Computed values

Task: estimate the HSE06 result for a sheet of MnBiSbTe4 (+1.2% biaxial strain in its plane).
Answer: ionisation energy 5.1 eV

Task: estimate the PBEsol result for ScCo4Al8 (I4/mmm) (+1.6% biaxial strain in the (110) plane).
Answer: V/N 14 Å³/atom

Task: estimate the PBEsol result for SnSi5 (P3m1).
Answer: lattice parameter a 3.966 Å, c-axis lattice parameter 9.769 Å, crystallographic density Dx 3.233 g/cm³ and avg. NN distance rNN 2.384 Å

Task: estimate the PET-OMat-S (machine-learned potential) result for CoCu2Sn (P-6m2) (remark: not the ground state).
Answer: elastic stiffness c11 91.72 GPa, elastic stiffness c12 111.2 GPa, elastic stiffness c13 76.38 GPa, elastic stiffness c33 141.2 GPa and elastic stiffness c44 25.41 GPa

Q: What does PBE give for Ge3Si3N8 (C2) (-2.4% biaxial strain in the (010) plane)?
A: The lattice parameter a is 9.204 Å, the lattice parameter b is 6.859 Å, the c-axis lattice parameter is 6.461 Å, the crystallographic density Dx is 4.722 g/cm³, the avg. NN distance rNN is 1.761 Å and the shortest center-to-vertex distance in the Ge coordination polyhedron is 1.836 Å.

Q: What does MACE-MPA-0 (machine-learned potential) give for B2 ZnY (Pm-3m)?
A: The B0 is 57 GPa.
As measured, it has a bulk modulus of 64.2 GPa (single crystal, from single-crystal elastic constants).

Task: estimate the PET-MAD-S 1.6 (machine-learned potential) result for Ga2Sb3P3As2 (Imm2).
Answer: B0 30 GPa

Task: estimate the revPBE result for CdPbO2 (P4mm).
Answer: electron band mass 0.69 m_e

Task: estimate the PBEsol+D3 result for zincblende cadmium(II) telluride (F-43m).
Answer: V/N 33 Å³/atom
When it is measured, the volume is 34.01 Å³/atom (diffraction).

Q: What does AM05 give for YScInN3 (P3m1)?
A: The E_f is -1.4 eV per atom.

Task: estimate the PBEsol result for CdZn3Te4 (P3m1) (-1.2% biaxial strain in the (0001) plane).
Answer: V/N 29 Å³/atom

Task: estimate the PBEsol result for ZrFe6Ge6 (P6/mmm).
Answer: electronic DOS in a window of about ±0.4 eV centered on the Fermi energy 1.001 states/eV per atom, DOS spin polarization near EF -38.88 % and highest spin moment of any atom 1.352 Bohr magnetons
Measurements on ZrFe6Ge6 (P6/mmm) find an ordered moment of 1.96 μB (for Fe, 2 K, powder neutron diffraction).